At the MACE-MPA-0 (machine-learned potential) level, ordered YTa₀.₅Nb₀.₅O₄ in C2 (under uniaxial strain of +3% in the [010] direction) shows an energy relative to the unstrained cell of 5.458 meV/atom and a uniaxial stress, positive in tension of 4.437 GPa.
According to DFT (PBE), InGaAl2N4 in P3m1 (+3% uniaxial strain along [0001], other dimensions held) has an energy relative to the unstrained cell of 11.24 meV/atom and a uniaxial stress, positive in tension of 9.846 GPa.
According to PET-OMAD-S (machine-learned potential), cubic barium zirconium oxide (keeping the SrZrO₃ lattice) (remark: without LO-TO splitting) has a highest zone-center phonon frequency of 538 cm-1. In experiments on unstrained BaZrO3 (cubic perovskite, Pm-3m), the highest zone-centre phonon is 516 cm⁻¹ (single crystal, infrared reflectivity with Kramers-Kronig analysis).
According to DFT (PBEsol), HfWTi₂O₈ in Pm has a volume of 11.1 Å³/atom.
At the PET-OMat-S (machine-learned potential) level, MgCu2-type ThRu₂ shows a bulk modulus of 163 GPa.
At the PW91 level, ordered Hf₀.₅Ti₀.₅O₂ in P2₁2₁2 shows a volume of 11.4 Å³/atom.
At the rVV10 level, NbW2MoS8 in P3m1 (at 2 GPa) (remark: doubtful) shows a density of states within about 0.4 eV of the Fermi level of 0.187 states/eV per atom.
According to RPBE, ordered Ba₀.₅Sr₀.₅Hf₀.₅Zr₀.₅O₃ in P2/m (at a pressure of 2 GPa) has a volume of 14.8 Å³/atom.